First-principles data

1. GeSnSTe in P4/mmm: r2SCAN meta-GGA a-axis lattice constant 4.248 Å, cell length c 5.835 Å, calculated density 5.535 g/cm3, average nearest-neighbor distance 2.918 Å, minimum first-shell coordination distance d_min of Sn 2.918 Å, distance from tin to the furthest atom in its first coordination sphere 3.004 Å
2. Dy3Ni4P4 in Pmmm: DFT (PBE) a-axis lattice constant 3.839 Å, b-axis lattice constant 3.860 Å, cell length c 11.52 Å
3. PtNiGeSi in No. 31, uniaxially strained by +1.5% along [010]: DFT-LDA a-axis lattice constant 3.447 Å, b-axis lattice constant 5.566 Å, cell length c 5.795 Å, calculated density 10.59 g/cm3, average nearest-neighbor distance 2.382 Å, minimum first-shell coordination distance d_min of Si 2.345 Å
4. Zn₂SnGeN₄ in No. 7, at p = 7.5 GPa: DFT (PBE) a-axis lattice constant 5.314 Å, b-axis lattice constant 5.627 Å, cell length c 8.417 Å, calculated density 6.428 g/cm3, average nearest-neighbor distance 1.926 Å, minimum first-shell coordination distance d_min of Ge 1.860 Å
5. Ag₂MnSnS₄ in No. 121, +1% biaxial strain parallel to (001): DFT (PBEsol) a-axis lattice constant 5.618 Å, cell length c 11.48 Å, calculated density 4.743 g/cm3, average nearest-neighbor distance 2.414 Å, minimum first-shell coordination distance d_min of Ag 2.494 Å, distance from silver to the furthest atom in its first coordination sphere 2.494 Å; vs observed: unstrained Ag2MnSnS4 (agmantinite, orthorhombic, Pmn21): density 4.574 g/cm³ (natural mineral, from X-ray cell)
6. TaW₄C₅ in No. 187: DFT (PBEsol) a-axis lattice constant 2.922 Å, cell length c 14.20 Å, calculated density 15.44 g/cm3, average nearest-neighbor distance 2.190 Å, minimum first-shell coordination distance d_min of W 2.169 Å, distance from tungsten to the furthest atom in its first coordination sphere 2.210 Å
7. Sn2CGe in R3m, +0.75% biaxial strain in the (0001) plane: DFT-LDA a-axis lattice constant 3.900 Å, cell length c 19.62 Å, calculated density 6.209 g/cm3, average nearest-neighbor distance 2.305 Å, minimum first-shell coordination distance d_min of Ge 2.523 Å, distance from germanium to the furthest atom in its first coordination sphere 2.613 Å
8. ordered Hf₀.₄Ti₀.₆N in No. 139: DFT (PBE) a-axis lattice constant 3.107 Å, cell length c 21.88 Å, calculated density 8.972 g/cm3, average nearest-neighbor distance 2.117 Å, minimum first-shell coordination distance d_min of N 2.048 Å, distance from nitrogen to the furthest atom in its first coordination sphere 2.344 Å
9. ordered Sn₀.₇₅Ge₀.₂₅O in No. 12, at p = 6 GPa: rev-vdW-DF2 a-axis lattice constant 22.58 Å, b-axis lattice constant 4.459 Å, cell length c 4.914 Å, calculated density 6.776 g/cm3, average nearest-neighbor distance 2.068 Å, minimum first-shell coordination distance d_min of Ge 1.911 Å
10. Al₂Ga₂NP₃ in No. 160, at p = 3 GPa: DFT (PBEsol) a-axis lattice constant 3.662 Å, cell length c 36.21 Å, calculated density 3.557 g/cm3, average nearest-neighbor distance 2.188 Å, minimum first-shell coordination distance d_min of Ga 1.940 Å, distance from gallium to the furthest atom in its first coordination sphere 2.323 Å
11. Sr2CoTl2O6 in Cmce: PBE+U a-axis lattice constant 5.391 Å, b-axis lattice constant 22.49 Å, cell length c 5.478 Å
12. LaBiAl₂O₆ in No. 155, +1.5% biaxial strain parallel to (0001): DFT (PBE) a-axis lattice constant 5.494 Å, cell length c 13.05 Å, calculated density 7.271 g/cm3, average nearest-neighbor distance 2.045 Å, minimum first-shell coordination distance d_min of O 1.939 Å, distance from oxygen to the furthest atom in its first coordination sphere 1.953 Å
13. ordered W₀.₇₅Mo₀.₂₅O₃ in No. 107, at p = 12 GPa: DFT (PBEsol) a-axis lattice constant 7.409 Å, cell length c 7.660 Å, calculated density 6.630 g/cm3, average nearest-neighbor distance 1.810 Å, minimum first-shell coordination distance d_min of Mo 1.730 Å, distance from molybdenum to the furthest atom in its first coordination sphere 1.863 Å
14. FeB-type lanthanum monosilicide in No. 62, at p = 1 GPa: DFT (PBEsol) a-axis lattice constant 8.320 Å, b-axis lattice constant 3.942 Å, cell length c 5.961 Å, calculated density 5.673 g/cm3, average nearest-neighbor distance 2.789 Å, minimum first-shell coordination distance d_min of La 3.099 Å; vs observed: LaSi (Pnma): a = 8.392, b = 3.999, c = 6.062 Å (X-ray diffraction, on the paper's own axes); LaSi (Pnma) at ambient pressure: density 5.43 g/cm³ (X-ray)
15. Ti₂Ga in No. 194, at p = 7.5 GPa: DFT-LDA a-axis lattice constant 4.365 Å, cell length c 5.212 Å, calculated density 6.391 g/cm3, average nearest-neighbor distance 2.549 Å, minimum first-shell coordination distance d_min of Ga 2.520 Å, distance from gallium to the furthest atom in its first coordination sphere 2.837 Å; vs observed: Ti2Ga (NiAs type, P63/mmc) at ambient pressure: a = 4.51 Å
16. KScCd2F8 in Cm, -1.5% uniaxial strain along [010]: DFT (PBE) a-axis lattice constant 17.76 Å, b-axis lattice constant 4.062 Å, cell length c 6.618 Å, calculated density 3.253 g/cm3, average nearest-neighbor distance 2.104 Å, minimum first-shell coordination distance d_min of Sc 1.933 Å